[DFT-LDA] ordered Ba₀.₅Sr₀.₅Zr₀.₅Ti₀.₅O₃ [F4̄3m]: static relative permittivity = 141.1
[GGA-PBEsol] CaCo₂As₂, (101)-cut slab, approximately 7 Å thick, indexed in the unit cell of the ordered structure: magnetic moment per atom = 0.00 μB per atom
[GGA-PBE] ordered Cd₀.₈Hg₀.₂S [I4̄m2], (100)-oriented surface, 4.2 Å thick film: average nearest-neighbor distance ⟨d_NN⟩ = 2.485 angstrom, slab thickness d between the centres of the outermost atoms = 2.586 angstrom, minimum interatomic distance = 2.480 angstrom
[DFT-LDA] SnGe [P21/m], (010) surface, 4.4 Å film, hydrogen-capped: ionization energy = 4.99 eV
[rev-vdW-DF2] α-GeSe [Pnma]: lattice parameter a = 10.98 angstrom, b-axis lattice constant = 3.885 angstrom, unit cell dimension c = 4.389 angstrom, ρ = 5.380 g/cm^3, average nearest-neighbor distance ⟨d_NN⟩ = 2.589 angstrom, average interlayer distance d = 5.490 angstrom [measured: a = 10.818, b = 3.833, c = 4.388 Å (powder XRD, on the paper's own axes), density = 5.56 g/cm³ (orthorhombic)]
[rev-vdW-DF2] ordered In₀.₅Al₀.₅P₀.₅As₀.₅ [P3m1], (112̄0)-oriented surface, 6.2 Å thick film (remark: doubtful: it includes the strain energy of another functional's geometry): E_surf = 0.68 J/m^2
[PBEsol+D3(BJ)] Au₂Ag [P3̄m1], (0001)-oriented surface, 7.0 Å thick film: density of states within about 0.2 eV of the Fermi energy = 0.300 states/eV per atom
[PBE+D4] 15R-SiC [R3m], nitrogen dopant on a carbon site (NC) (site 2 of 5), 1 of 20 replaced (remark: doubtful: it includes the strain energy of another functional's geometry): energy of substitution = -0.20 eV
[PBE+D3] ordered Ga₂Se₁.₅Te₁.₅ [Cm] (remark: doubtful: it includes the strain energy of another functional's geometry): ΔH_f = -0.33 eV atom⁻¹
[r2SCAN meta-GGA] ordered NbAs₀.₅P₀.₅ [Imm2], (100)-oriented surface, 10.2 Å thick film: E_vac − E_F = 4.67 eV
[r2SCAN+SOC] ThPt₂Si₂ [P4/nmm], (100)-oriented surface, 8.5 Å thick film: density of states within about 0.2 eV of the Fermi energy = 0.530 states/eV per atom
[GGA-PBE] chalcopyrite CuGaSe₂, (110)-oriented surface, 6.0 Å thick film: electron affinity = 4.55 eV [measured: CuGaSe2 (I-42d): electron affinity = 4 eV]
[r2SCAN meta-GGA] Pb₃C₂Ge [P3m1], (112̄0)-oriented surface, 6.0 Å thick film: E_vac − E_F = 3.66 eV
[GGA-PBEsol] ordered CuIn₀.₅Al₀.₅O₂ [P2/m], neutral copper monovacancy (VCu) (site 1 of 2), relative to the pure elements, supercell of 32 atoms: formation enthalpy = 0.97 eV
[GGA-PBEsol] tetragonal ZrO₂, antimony dopant on a zirconium site (SbZr), 1 of 8 replaced (remark: doubtful: it includes the strain energy of another functional's geometry): energy of substitution = 7.39 eV
[GGA-PBE] MoSi₂C₃ [Imm2], (010)-oriented surface, 9.6 Å thick film: calculated band gap E_g = 0.00 eV